First-principles data

At the MACE-MPA-0 (machine-learned potential) level, Au4PbBi [F-43m] (-1.6% biaxial strain in the (001) plane) shows a volume of 22.3 Å³/atom.
At the PET-OMat-S (machine-learned potential) level, sudburyite (PdSb) [P6₃/mmc] shows a volume of 21.1 Å³/atom. Experimentally, it has a volume of 20.10 Å³/atom (diffraction).
According to RPBE, Cd2GeSiO6 [R3] (remark: doubtful) has a hole mass (harmonic mean over directions) of 2.201 m_e.
At the PBE+D3(BJ) level, GaAlO₃ [R3̄c] shows a formation energy of -2.42 eV/atom.